{"formula": "SrIrSi2", "sg": "Cmcm", "xc": "DFT (r2SCAN)", "C44 [GPa]": 54.8, "C55 [GPa]": 37.8, "C66 [GPa]": 37.3}
{"formula": "Cs2AgGaF6", "sg": "Fm-3m", "xc": "r2SCAN shifted to the HSE06 gap", "n(0)": 1.57, "high-frequency dielectric constant": 2.46, "real refractive index (589 nm)": 1.58, "Abbe number V_d": 76, "direct optical absorption onset E_onset at 1 μm⁻¹ [eV]": 6.30, "calculated energy difference ΔE (absorption onset minus band gap) [eV]": 1.42}
{"formula": "γ-CuI", "sg": "F-43m", "xc": "hybrid DFT (HSE06)", "calculated electronic band gap [eV]": 2.72, "measured": "band gap = 3.0 eV"}
{"formula": "Ta6WRu5", "sg": "Immm", "xc": "DFT (r2SCAN)", "average Bader volume per Ta atom [Å^3]": 13.6, "average Bader volume per W atom [Å^3]": 18.3, "average Bader volume per Ru atom [Å^3]": 18.1}
{"formula": "Cr4Mn5Al", "sg": "P4/mmm", "xc": "DFT (r2SCAN)", "Al magnetic moment [μ_B]": -0.08}
{"formula": "BaCaBi", "sg": "I4/mmm", "xc": "r2SCAN+rVV10", "ε″ (interband, 3 eV)": 13, "ε″ (interband, 5 eV)": 6.2}
{"formula": "Ni8AlB2", "sg": "C2/m", "xc": "DFT (r2SCAN)", "CIE L*": 81, "CIE a*": 0.00, "b* (CIELAB color)": 6, "CIELAB chroma C*": 6}
{"formula": "Cs2DyTmSe4", "sg": "P2/m", "xc": "r2SCAN+rVV10", "average volume per atom [Å³/atom]": 31.3}
{"formula": "Sc2OBr3", "sg": "C2/m", "xc": "r2SCAN+rVV10", "calculated direct band gap [eV]": 0.76}
{"formula": "CuP4Se3I", "sg": "Cmce", "xc": "r2SCAN+rVV10", "P–P nearest-neighbor distance [Å]": 2.22, "d_NN(Cu–P) [Å]": 2.24, "d_NN(P–Se) [Å]": 2.24, "d_NN(Cu–I) [Å]": 2.62}
{"formula": "C13H19NO7", "sg": "P2_1", "xc": "r2SCAN+rVV10", "electric field gradient (EFG) V_zz at nitrogen nuclei [×10²¹ V/m²]": -5.39, "(V_xx − V_yy)/V_zz at the N site": 0.08, "N quadrupolar coupling magnitude [MHz]": 2.66, "highest ν_NQR(N) [MHz]": 2.05}
{"formula": "La2Ni3PdGe4", "sg": "P-4m2", "xc": "DFT (r2SCAN)", "CIE L*": 74, "CIE a*": -2, "b* (CIELAB color)": 7, "CIELAB chroma C*": 8}
{"formula": "Dy3TaO7", "sg": "C2221", "xc": "DFT (r2SCAN)", "electron DOS effective mass [m0]": 1.7, "effective density of states in the conduction band at 300 K [per cm³]": 5.5e+19, "spacing of the two lowest CBs [eV]": 0.09, "m_h* [m0]": 2.0, "valence band DOS mass [m0]": 2.2, "valence band effective density of states N_v at 300 K [per cm³]": 8e+19}
{"formula": "Ca2Ir2Ga3Al", "sg": "Cm", "xc": "DFT (r2SCAN)", "reflectance (λ = 450 nm) [%]": 45, "reflectance (λ = 550 nm) [%]": 54, "reflectance (λ = 633 nm) [%]": 61, "reflectance (λ = 650 nm) [%]": 61}
{"formula": "P2O5", "sg": "Fdd2", "xc": "DFT (r2SCAN)", "E(VB) − E(VB−1) [eV]": 0.00}
{"formula": "C10H9BrN4S", "sg": "P-1", "xc": "r2SCAN+rVV10", "mean net atomic charge of C from Bader analysis [e]": 0.22, "mean net atomic charge of H from Bader analysis [e]": 0.12, "mean net atomic charge of N from Bader analysis [e]": -0.82, "mean net atomic charge of S from Bader analysis [e]": -0.02, "mean net atomic charge of Br from Bader analysis [e]": -0.05}
{"formula": "BaMn2FeH8", "sg": "P-3", "xc": "DFT (r2SCAN)", "effective mass of electrons in the (001) plane [m0]": 1.3, "electron effective mass along the c axis [m0]": 0.95}
{"formula": "AgRuF5", "sg": "C2/c", "xc": "DFT (r2SCAN)", "hole effective mass at 2° from the a* axis [m0]": 2.8, "valence-band hole effective mass at an angle of 2° to c [m0]": 15}
{"formula": "Sc4CSb2", "sg": "I4/mmm", "xc": "DFT (r2SCAN)", "electric field gradient (EFG) V_zz at carbon nuclei [×10²¹ V/m²]": 0.58, "(V_xx − V_yy)/V_zz at the C site": 0.00, "electric field gradient (EFG) V_zz at antimony nuclei [×10²¹ V/m²]": -5.42, "(V_xx − V_yy)/V_zz at the Sb site": 0.00, "Sb quadrupolar coupling magnitude [MHz]": 71.2, "highest ν_NQR(Sb) [MHz]": 21.4}
{"formula": "Y3Cu4Zn4", "sg": "Immm", "xc": "DFT (r2SCAN)", "CIE L*": 88, "CIE a*": -3, "b* (CIELAB color)": 19, "CIELAB chroma C*": 19}
{"formula": "AgScS2", "sg": "R-3m", "xc": "hybrid DFT (HSE06)", "calculated direct band gap [eV]": 2.88, "calculated band gap with SOC [eV]": 2.41}
{"formula": "CsCuMnCl5", "sg": "C2/c", "xc": "r2SCAN+U+rVV10 shifted to the HSE06 gap", "refractive index (589 nm, 41° from c)": 1.00, "refractive index for 589 nm light polarised at an angle of 22° to the a-axis": 1.52, "refractive index along the b axis at 589 nm": 1.98}
{"formula": "α-PbO2-type MnF2", "xc": "r2SCAN+U", "C44 [GPa]": 20.6, "C55 [GPa]": 35.2, "C66 [GPa]": 41.4}
{"formula": "Ca2LaMoO6", "sg": "P2_1/c", "xc": "r2SCAN+U", "Weiss constant θ [K]": 7.2}
{"formula": "RbCrI3", "sg": "C2/c", "xc": "r2SCAN+U+rVV10", "energy above the convex hull [meV atom⁻¹]": 16, "theoretical density [g cm⁻³]": 4.51, "formation energy per atom including spin-orbit coupling [eV per atom]": -1.004}
{"formula": "FeNiB2", "sg": "Amm2", "xc": "DFT (r2SCAN)", "log-log slope of magnetic moment versus volume": 1.76, "hydrostatic bulk modulus [GPa]": 260}
{"formula": "SrCuGa3", "sg": "Cmcm", "xc": "DFT (r2SCAN)", "C11 [GPa]": 96.1, "C12 [GPa]": 56.7, "C13 [GPa]": 42.0, "C22 [GPa]": 108, "C23 [GPa]": 47.1, "C33 [GPa]": 100}
{"formula": "SiC", "sg": "P63mc", "xc": "DFT (r2SCAN)", "silicon 3p occupation number per atom": 2.0, "carbon 2p occupation number per atom": 3.8, "occupied C 2p band center relative to the valence band maximum [eV]": -3.67}
{"formula": "Mg2IrSi2", "sg": "P4/mbm", "xc": "DFT (r2SCAN)", "average volume per atom [Å³/atom]": 16.1}
{"formula": "RbAuNpS3", "sg": "Cmcm", "xc": "r2SCAN+rVV10", "valence band effective density of states N_v at 300 K [per cm³]": 7.8e+19, "energy separation to the next valence band of the same spin [eV]": 0.01, "depth of the opposite-spin valence-band top below the VBM [eV]": 0.28}
{"formula": "Tb2Fe2Si2C", "sg": "C2/m", "xc": "DFT (r2SCAN)", "average volume per atom [Å³/atom]": 15.8}
{"formula": "InWO4", "sg": "Cmmm", "xc": "r2SCAN+U", "remark": "Two compounds that might be among its lowest competing phases, W8O21 (from the Materials Project, space group Pbam, with 116 atoms in its primitive cell) and W25O73 (from the Materials Project, space group P2/c, with 196 atoms in its primitive cell), went uncalculated, so the energy above the hull may be too low", "energy above the convex hull [meV atom⁻¹]": 0.0}